We ran DFT (LDA) on bcc Fe in Im-3m and found that its N(E) within ~0.2 eV of EF is 0.949 states/eV per atom, its mean Fermi velocity ⟨vF⟩ is 4.306 10⁵ m/s, its spin polarization ratio near the Fermi energy is 39.97 % and its maximum local spin moment is 2.035 μB. When it is measured, the ordered moment is 2.2 μB (for Fe, polarized neutron diffraction).

We ran DFT (LDA) on Ba2TiNbO6 in P4/mmm (under biaxial strain of -1% in the (001) plane) and found that its N(E) within ~0.2 eV of EF is 0.203 states/eV per atom, its E(ε) − E(0) is 3.433 meV per atom and its average in-plane normal stress (+ tensile, − compressive) is -4.425 GPa.

When B2 ruthenium aluminide (under biaxial strain of -1% in the (001) plane) is calculated with DFT-PBEsol, the N(E) within ~0.2 eV of EF is 0.776 states/eV per atom, the mean Fermi velocity ⟨vF⟩ is 5.654 10⁵ m/s, the E(ε) − E(0) is 2.842 meV per atom and the average in-plane normal stress (+ tensile, − compressive) is -3.430 GPa.

When WReO6 in P4/mmm ([001] axis strained uniaxially by +3%) is calculated with DFT-PBEsol, the N(E) within ~0.2 eV of EF is 0.173 states/eV per atom, the E(ε) − E(0) is 21.49 meV per atom and the applied uniaxial stress (σ > 0 for tension) is 16.63 GPa.

We ran PW91 on SrCdAlSi2 in P3m1 and found that its N(E) within ~0.2 eV of EF is 0.404 states/eV per atom.

When B2 nickel titanium in Pm-3m is calculated with DFT-PBE, the N(E) within ~0.2 eV of EF is 1.435 states/eV per atom and the mean Fermi velocity ⟨vF⟩ is 3.305 10⁵ m/s.

When TaW3 in Cmmm is calculated with DFT-PBEsol, the N(E) within ~0.2 eV of EF is 0.378 states/eV per atom, the mean Fermi velocity ⟨vF⟩ is 7.481 10⁵ m/s, the Voigt–Reuss–Hill shear modulus is 131.8 GPa, the VRH-averaged elastic modulus E is 344.0 GPa, the intraband plasma frequency ωp (isotropic average) is 6.697 eV and the direction-averaged ρλ is 10.08 10⁻¹⁶ Ω m².

When ordered Sn0.4Si0.6 in Imm2 is calculated with PBE+D3(BJ), the N(E) within ~0.2 eV of EF is 0.063 states/eV per atom.

When Ni in Im-3m is calculated with DFT-PBE, the N(E) within ~0.2 eV of EF is 1.610 states/eV per atom, the mean Fermi velocity ⟨vF⟩ is 2.785 10⁵ m/s, the spin polarization ratio near the Fermi energy is -56.31 % and the maximum local spin moment is 0.539 μB. As measured, Ni (Fm-3m) has an ordered moment of 0.6 μB (for Ni, reduced to saturation at 0 K).

When PtNiAuZn in F-43m is calculated with DFT-PBE (remark: doubtful), the N(E) within ~0.2 eV of EF is 0.598 states/eV per atom.

When Al (aluminum) in Ia-3d is calculated with DFT-PBE, the N(E) within ~0.2 eV of EF is 0.755 states/eV per atom.

We ran rSCAN on ordered Sn0.5Ge0.25Si0.25 in Pmm2 ([001] axis strained uniaxially by +1%) (remark: doubtful) and found that its N(E) within ~0.2 eV of EF is 0.049 states/eV per atom.

We ran DFT (LDA) on Ni3In2Sb2 in C2/m (+3% shear deformation between [100] and [010]) and found that its N(E) within ~0.2 eV of EF is 0.495 states/eV per atom.

When Pd5PtGe3 in Amm2 (+1.5% biaxial strain in the (001) plane) is calculated with DFT-PBEsol, the N(E) within ~0.2 eV of EF is 0.240 states/eV per atom, the E(ε) − E(0) is 3.373 meV per atom and the average in-plane normal stress (+ tensile, − compressive) is 2.294 GPa.

When alpha-Sn in Fd-3m is calculated with DFT-r2SCAN, the N(E) within ~0.2 eV of EF is 0.029 states/eV per atom, the Voigt–Reuss–Hill shear modulus is 25.39 GPa, the VRH-averaged elastic modulus E is 63.77 GPa, the stiffness matrix element C11 is 67.52 GPa, the stiffness matrix element C12 is 31.60 GPa and the stiffness matrix element C44 is 32.01 GPa. When Sn (Fd-3m) is measured, the C11 is 69 GPa (gray tin, 300 K), the C12 is 29.3 GPa (semiconducting form) and the C44 is 36.2 GPa (gray tin, 300 K). When Sn (I41/amd) is measured, the shear modulus is 19 GPa (single crystal) and the Young's modulus is 44.3 GPa (298 K, commercially pure).

We ran DFT-PBEsol on MnVSi2 in P2_1 ([010] axis strained uniaxially by -3.6%) and found that its N(E) within ~0.2 eV of EF is 0.820 states/eV per atom, its spin polarization ratio near the Fermi energy is 6.70 %, its maximum local spin moment is 0.708 μB, its E(ε) − E(0) is 16.80 meV per atom and its applied uniaxial stress (σ > 0 for tension) is -12.22 GPa.